hexagonal Fe2P: theory against experiment

Density
- calculated, DFT (PBE): 7.11 g/cm³
- calculated, r2SCAN meta-GGA: 7.21 g/cm³
- calculated, DFT (PBEsol): 7.377 g/cm³
- measured: 6.8 g/cm³ (300 K)
- measured: 6.77 g/cm³ (Fe2P type)

Bulk modulus
- calculated, r2SCAN, Reuss's bound at 300 K: 205 GPa
- calculated, revPBE: 210 GPa
- calculated, PBE0: 114 GPa
- calculated, vdW-DF2: 170 GPa
- calculated, PBE+D3: 223 GPa
- calculated, rev-vdW-DF2: 218 GPa
- calculated, r2SCAN+rVV10: 233 GPa
- calculated, BLYP: 184 GPa
- calculated, DFT (PBE): 219 GPa
- calculated, DFT-LDA: 278 GPa
- calculated, HSE06 hybrid DFT: 111 GPa
- calculated, DFT (PBEsol): 237 GPa
- calculated, BEEF-vdW: 214 GPa
- calculated, r2SCAN meta-GGA: 226 GPa
- measured: 165 GPa (powder)

Lattice constant c
- calculated, rVV10: 3.45 Å
- calculated, MS2: 3.41 Å
- calculated, r2SCAN meta-GGA: 3.4 Å
- calculated, optB86b-vdW: 3.424 Å
- calculated, DFT (PBE): 3.43 Å
- calculated, vdW-DF2: 3.519 Å
- calculated, r2SCANh: 3.372 Å
- calculated, DFT-LDA: 3.414 Å
- calculated, vdW-DF3-opt2: 3.452 Å
- calculated, DFT (PBEsol): 3.405 Å
- calculated, r2SCAN+rVV10: 3.392 Å
- calculated, vdW-DF-cx: 3.438 Å
- calculated, r2SCAN+D3: 3.384 Å
- calculated, OFR2: 3.394 Å
- measured: 3.45 Å (Fe2P type)

Band gap
- calculated, DFT (PBE): 0.00 eV
- calculated, r2SCAN meta-GGA: 0.00 eV
- calculated, DFT (PBEsol): 0.00 eV
- calculated, WC: 0.00 eV
- calculated, revPBE: 0.00 eV
- measured: 0 eV (metallic, no gap)

Net moment
- calculated, DFT-LDA: 0.447 μB/atom
- calculated, revPBE+D3: 0.953 μB/atom
- calculated, r2SCAN+D3: 1.04 μB/atom
- calculated, r2SCAN+D4: 1.04 μB/atom
- calculated, r2SCAN meta-GGA: 1.047 μB/atom
- calculated, DFT (PBEsol): 0.924 μB/atom
- calculated, BLYP: 0.993 μB/atom
- calculated, BEEF-vdW: 1.013 μB/atom
- calculated, WC: 0.913 μB/atom
- calculated, OFR2: 0.993 μB/atom
- calculated, DFT (PBE): 0.983 μB/atom
- calculated, vdW-DF2: 0.993 μB/atom
- calculated, revPBE: 0.988 μB/atom
- calculated, revTPSS: 0.99 μB/atom
- measured: 0.9567 μB (saturation moment per atom, hexagonal Fe2P type, magnetisation)

Formation energy
- calculated, HSEsol: -0.276 eV/atom
- calculated, DFT (PBE): -0.471 eV/atom
- calculated, DFT (PBEsol): -0.563 eV/atom
- calculated, revTPSS: -0.497 eV/atom
- calculated, PBE+D3: -0.562 eV/atom
- calculated, HSE06 hybrid DFT: -0.262 eV/atom
- calculated, BLYP: -0.275 eV/atom
- calculated, MS2: -0.414 eV/atom
- calculated, r2SCAN meta-GGA: -0.306 eV/atom
- calculated, PET-OMat-S (machine-learned potential): -0.479 eV/atom
- calculated, HSE06+D3: -0.324 eV/atom
- calculated, vdW-DF3-opt2: -0.481 eV/atom
- calculated, BEEF-vdW: -0.402 eV/atom
- calculated, DFT-LDA: -0.538 eV/atom
- measured: -39 kcal/mol, or -0.564 eV/atom (formation enthalpy, 298 K)
- measured: -160.3 kJ/mol, or -0.5538 eV/atom (formation enthalpy, 298 K, relative to white phosphorus)
- measured: -38.3 kcal/mol, or -0.554 eV/atom (formation enthalpy, 298 K)
- measured: -160.2 kJ/mol, or -0.5535 eV/atom (formation enthalpy, 298 K)

Volume
- calculated, revPBE: 11.28 Å³/atom
- calculated, r2SCANh: 11.93 Å³/atom
- calculated, DFT (PBE): 11.1 Å³/atom
- calculated, DFT-LDA: 10.17 Å³/atom
- calculated, revPBE+D3: 10.62 Å³/atom
- calculated, PBEsol, at 300 K with vibrations, on the crystal relaxed again in that: 10.81 Å³/atom
- calculated, HSE06+D3: 11.98 Å³/atom
- calculated, SevenNet-l3i5 (machine-learned potential): 11.16 Å³/atom
- calculated, DFT (PBEsol): 10.54 Å³/atom
- calculated, r2SCAN meta-GGA: 10.95 Å³/atom
- calculated, vdW-DF-cx: 10.66 Å³/atom
- calculated, r2SCAN+D4: 10.86 Å³/atom
- calculated, PBE0: 12.63 Å³/atom
- calculated, rev-vdW-DF2: 10.95 Å³/atom
- measured: 10.77 Å³/atom (diffraction)
- measured: 11.42 Å³/atom (85 K, diffraction)
- measured: 11.46 Å³/atom (295 K, diffraction)
- measured: 11.46 Å³/atom (diffraction)

Lattice constant a
- calculated, MS2: 5.75 Å
- calculated, rev-vdW-DF2: 5.762 Å
- calculated, r2SCAN+D3: 5.759 Å
- calculated, PBE+D3: 5.74 Å
- calculated, BEEF-vdW: 5.824 Å
- calculated, AM05: 5.641 Å
- calculated, vdW-DF3-opt2: 5.693 Å
- calculated, DFT (PBEsol): 5.715 Å
- calculated, revPBE+D3: 5.719 Å
- calculated, OFR2: 5.762 Å
- calculated, DFT (PBE): 5.801 Å
- calculated, r2SCAN meta-GGA: 5.78 Å
- calculated, vdW-DF2: 5.944 Å
- calculated, DFT-LDA: 5.564 Å
- measured: 5.868 Å
- measured: 5.865 Å (Fe2P type)
- measured: 5.864 Å (Fe2P type)